Computed values

Ta2V4CN2 in C2 by SevenNet-0 (machine-learned potential) → V/N 11.9 Å³ per atom
Bi2O2ClBr in P4mm by SOGGA → V/N 19.3 Å³ per atom
monoclinic Ag$_{4}$Al in C2/m by DFT (r2SCAN) → electron-phonon coupling strength λ 0.333, mean free path of electrons at room temperature 17.63 nm
AuInGe2O6 in R3 by SevenNet-0 (machine-learned potential) → heat of formation -1.09 eV atom⁻¹
hexagonal titanium silver nitride Ti3AgN2 in P63/mmc by MACE-MPA-0 (machine-learned potential) → single-crystal elastic constant C44 46.54 GPa, Voigt-Reuss-Hill Poisson ratio ν$_{VRH}$ 0.309, v$_{L}$ (polycrystal) 6.356 km s⁻¹, transverse wave speed c$_{T}$ in a polycrystalline solid 3.344 km s⁻¹, Debye characteristic temperature from elastic data 481.4 K
orthorhombic Sc$_{2}$S$_{3}$ (scandium(III) sulfide) in Fddd by DFT (r2SCAN) → ε$_{∞}$ (isotropic average) 7.084, zero-frequency electronic refractive index (directional average) 2.662
tetragonal TiPdAu in I4mm, biaxial ε$_{∥}$ = -0.5%, (110) plane by DFT-PBEsol → frequency of the lowest Γ-point optical mode (negative values denote imaginary frequencies) 134.8 cm^-1
trigonal AgCu$_{4}$Al$_{3}$ in P3m1 by MACE-MPA-0 (machine-learned potential) (remark: without LO-TO splitting) → top zone-centre optical mode 295 cm^-1
cubic CdLaYAl in F$\bar{4}$3m by PET-MAD-S 1.6 (machine-learned potential) → heat of formation -0.45 eV atom⁻¹
monoclinic Zn$_{4}$S$_{2}$SeTe in Pm, +1.6% [100] uniaxial strain, lateral dimensions fixed by DFT-PBEsol (remark: doubtful) → ε$_{∞}$ (isotropic average) 7.175, zero-frequency electronic refractive index (directional average) 2.679
monoclinic Nb$_{2}$VCN$_{2}$ in Cm by hybrid DFT (HSE06) (remark: doubtful: it includes the strain energy of another functional's geometry) → heat of formation -0.90 eV atom⁻¹
rhombohedral CsMgZnBO$_{3}$Br$_{2}$ in R3 by LDA+U → V/N 23.4 Å³ per atom
rhombohedral CsRbPdH$_{2}$ in R3m by N12 → frequency of the lowest Γ-point optical mode (negative values denote imaginary frequencies) 47.18 cm^-1
trigonal VPtTe$_{4}$ in P$\bar{3}$m1 by LDA (VWN) → magnetization M 0.25 μB per atom
MgY2Zn in P4/mmm by DFT-PBEsol → frequency of the lowest Γ-point optical mode (negative values denote imaginary frequencies) 107.6 cm^-1, ρ$_{ab}$ (phonon-limited, 300 K) 110.5 uOhm cm, phonon-limited resistivity along the c axis at room temperature 58.90 uOhm cm, electron-phonon coupling strength λ 0.479, mean free path of electrons at room temperature 2.626 nm
scheelite-type CaMoO4 in I41/a, +1% biaxial strain in the (110) plane by DFT (r2SCAN) (remark: without LO-TO splitting) → top zone-centre optical mode 892 cm^-1 [expt.: unstrained CaMoO4 (scheelite, I41/a): highest zone-centre phonon 880 cm⁻¹ (powder, Raman)]
cubic CaMgIn$_{2}$ in Fm$\bar{3}$m by DFT-PBEsol (remark: without LO-TO splitting) → top zone-centre optical mode 182 cm^-1
tetragonal Pd$_{4}$Se in P$\bar{4}$2$_{1}$c by SCAN+rVV10 → V/N 15.4 Å³ per atom
trigonal Co$_{2}$SnGe$_{2}$ in P$\bar{3}$m1, cell parameters taken from Co$_{2}$GaGe$_{2}$ by DFT-PBEsol → density of electronic states g(E) within roughly 0.2 eV on either side of the Fermi level 0.458 states/eV per atom, Drude ħω_p (rms average over x, y and z) 3.368 eV, Drude plasma frequency for light polarized in the basal plane 3.480 eV, unscreened plasma frequency along c 3.132 eV, orientationally averaged ρλ figure of merit 18.02 10⁻¹⁶ Ω m², ρλ perpendicular to the c-axis 17.91 10⁻¹⁶ Ω m²
orthorhombic Sr$_{2}$CdAu in Amm2 by DFT-PBEsol → frequency of the lowest Γ-point optical mode (negative values denote imaginary frequencies) 58.83 cm^-1, electron-phonon coupling strength λ 0.255, mean free path of electrons at room temperature 10.25 nm
cubic TaRuAs in F$\bar{4}$3m, +3% equibiaxial strain in (111), other strain components zero by GW (G₀W₀@r²SCAN) → computed energy band gap 0.44 eV
Nb8Ga in Fmmm by DFT-PBEsol → V/N 17.3 Å³ per atom
Sr2AuAs in R-3m by RPA@r²SCAN → heat of formation -1.01 eV atom⁻¹
Ba4N2HI in R-3m by DFT (r2SCAN) → electron band mass 0.75 mₑ
monoclinic Pb$_{4}$S$_{2}$SeTe in Cm by hybrid DFT (HSE06) → computed energy band gap 0.94 eV
SnGe5Si2 in Cmm2, +4.5% biaxial strain in the (001) plane, other dimensions held by DFT (LDA) → density of electronic states g(E) within roughly 0.2 eV on either side of the Fermi level 0.052 states/eV per atom, energy relative to the unstrained structure 43.42 meV atom⁻¹, half-trace of the in-plane stress tensor (compression negative) 6.003 GPa
BaCuGe3 in I4mm by optPBE-vdW → heat of formation -0.37 eV atom⁻¹
CsYTlInI6 in R3 by DFT-PBEsol → direction-averaged hole mass m$_{h}$ (harmonic mean) 0.761 mₑ, Hill-averaged shear modulus G$_{H}$ 2.06 GPa, Hill-averaged Young's modulus 5.82 GPa, single-crystal elastic constant C11 14.69 GPa, single-crystal elastic constant C12 12.88 GPa, single-crystal elastic constant C13 9.27 GPa
GeCu2O4 in C2/c, -1.2% uniaxial strain along [100] by PBEsol+DMFT → maximum long-time d-shell magnetic moment in the paramagnetic phase 0.852 Bohr magnetons, largest instantaneous d-electron local moment 0.938 Bohr magnetons
tetragonal BaZnAsF in P4/nmm by DD-RSH-CAM → computed energy band gap 1.48 eV
rhombohedral Zr$_{2}$NbMoC$_{3}$ in R3m by hybrid DFT (HSE06) → computed energy band gap 0.00 eV
trigonal PtO$_{2}$ (platinum dioxide) in P$\bar{3}$m1, cell parameters taken from NiO$_{2}$ by PET-MAD-S 1.6+D3(BJ) (machine-learned potential) → frequency of the lowest Γ-point optical mode (negative values denote imaginary frequencies) 615.7 cm^-1